## (11-20) La1 O3 Sc1 surface (space group No. 187), film 14.8 angstroms in thickness
DFT-HSE06 results
calculated VBM–CBM gap: 1.91 eV
expt.: bulk La1 O3 Sc1 (Pnma): band gap 6.0 eV (onset of optical conductivity)

## PtFeO2, (11-20) film, about 8 Å thick (on the ordered crystal's own axes), with Co for the outermost Fe
DFT-HSE06 results
calculated VBM–CBM gap: 0.00 eV

## TaNb3O8 (space group Immm), (001) surface, 3.5 Å film
DFT-HSE06 results
calculated VBM–CBM gap: 0.00 eV

## Ge1 O4 Si1 (space group No. 113)
PBE0@PBE results
calculated VBM–CBM gap: 5.86 eV

## Al2V2O7 (space group C2/c), (001) surface, 14.5 Å film
r²SCAN+D3(BJ)-ATM results
remark: doubtful: the gap is so narrow that the bands may be crossed or inverted
calculated VBM–CBM gap: 0.02 eV

## (010) Fe1 N2 surface (space group No. 58), film 6.8 angstroms in thickness
DFT-PBEsol results
calculated VBM–CBM gap: 0.00 eV

## (10-11) Au2 C1 Ti2 surface (space group No. 166), film 7.9 angstroms in thickness
DFT-PBEsol results
calculated VBM–CBM gap: 0.00 eV

## (100) As2 Ba1 Ca1 Cd1 surface (space group No. 36), film 8.8 angstroms in thickness
DFT-HSE06 results
calculated VBM–CBM gap: 1.21 eV